Computed values

With hybrid DFT (HSE06), we obtain for monoclinic Y2O3 a calculated least direct gap of 5.82 eV. In the lab, Y2O3 (Ia-3) shows a band gap of 5.6 eV (approximate value).
With DFT (r2SCAN), we obtain for cubic Fe3 Sn7 (space group Im-3m, cubic) a bulk modulus of 58 GPa.
Calculations on cubic Ge1 Ni4 O8 Ti1 (space group F-43m, cubic) with hybrid DFT (HSE06) yield a Young's modulus in HSE06 of 218 GPa, a shear modulus in HSE06 of 83 GPa, a bulk modulus in HSE06 of 200 GPa and an acoustic impedance of 41.91 MRayl.
Calculations on triclinic C18 F10 S2 (space group P-1, triclinic) (start: HSE06) with GW (G0W0@HSE06) yield a calculated band gap of 4.3 eV.
Calculations on Sc2MgH2 (space group I4/mmm) with DFT (r2SCAN) yield a volume of 15 Å³/atom.
With hybrid DFT (HSE06), we obtain for monoclinic Ba1 S4 Sn3 (space group P2_1/m, monoclinic) a calculated band gap of 1.5 eV.
With DFT (r2SCAN), we obtain for N-phase NaNbO3 a net magnetic moment of 0.0 μB/atom.
With DFT (r2SCAN), we obtain for orthorhombic Al1 B4 Cr3 (space group Pmmm, orthorhombic) a volume of 9 Å³/atom. Experimentally, it has a volume of 8.83 Å³/atom (diffraction).
Calculations on orthorhombic Li1 N3 Si2 (space group Cmc2_1, orthorhombic) with derived from diffusion Monte Carlo on cohesion (with LDA's fixed nodes) and from the RPA on formation and cohesion (on r²SCAN's orbitals) yield a shortfall of the RPA's cohesive energy of 0.23 eV per atom.
Calculations on WC-type RuB with DFT (r2SCAN) yield a net magnetic moment of 0.0 μB/atom.
Calculations on orthorhombic Al1 Ge6 Si1 Ti4 (space group Pmm2, orthorhombic) with DFT (r2SCAN) yield a net magnetic moment of 0.0 μB/atom.
With DFT (r2SCAN), we obtain for hexagonal Mn4 Sb3 Sn1 (space group P-6m2, hexagonal) a net magnetic moment of 1.8 μB/atom.
With derived from the RPA on formation and cohesion (on r²SCAN's orbitals), we obtain for orthorhombic Sc7 Tl3 (space group Immm, orthorhombic) a formation energy of a compound per Tl atom by the RPA of -0.72 eV.
With the RPA on the bulk modulus (on r²SCAN's orbitals), we obtain for rhombohedral Cd1 Mg1 O2 (space group R-3m, rhombohedral) a bulk modulus by the RPA of 156 GPa.
With DFT (r2SCAN), we obtain for tetragonal Al1 Fe1 Si1 (space group P4mm, tetragonal) a density of 4.51 g/cm³, an energy above competing phases of 103 meV/atom, a cohesive energy of 4.48 eV/atom and a states at Fermi level of 0.35 per eV per atom.
Calculations on a (112) slab of orthorhombic In1 Rb1 Te1 (space group Pnma, orthorhombic) with DFT (r2SCAN) yield a surface energy of 0.2 J/m2.